First-principles data

Cu₂GaAlO₄ (space group P3̄m1), at 4 GPa
functional: PET-OMAD-S (machine-learned potential)
atomic volume: 10 Å3/atom

Rb₂Ag₂SeTe (space group P6̄m2)
functional: DFT-LDA
atomic volume: 29 Å3/atom

Sr₃SiO₅ (space group P4̄3m)
functional: MACE-MPA-0+D3(BJ) (machine-learned potential)
atomic volume: 16 Å3/atom
experimental value: Sr3SiO5 (P4/ncc): volume = 14.45 Å³/atom (diffraction)

ZrTeHCl (space group R3m)
functional: HSE06+D3
atomic volume: 20 Å3/atom

In₆NP₄As (space group R3), +2% biaxial strain in the (0001) plane
functional: GFN1-xTB (tight binding)
atomic volume: 26 Å3/atom

WAlS₄ (space group C2/m)
functional: HSE12s
atomic volume: 19 Å3/atom

SiO2 (space group P21/c), +0.75% biaxial strain in the (100) plane
functional: MACE-MPA-0 (machine-learned potential)
atomic volume: 16 Å3/atom
experimental value: unstrained SiO2 (P3121): volume = 12.58 Å³/atom (diffraction)

InAl₂P₂Sb (space group Cm), +2.4% uniaxial strain along [100]
functional: r2SCAN meta-GGA
atomic volume: 25 Å3/atom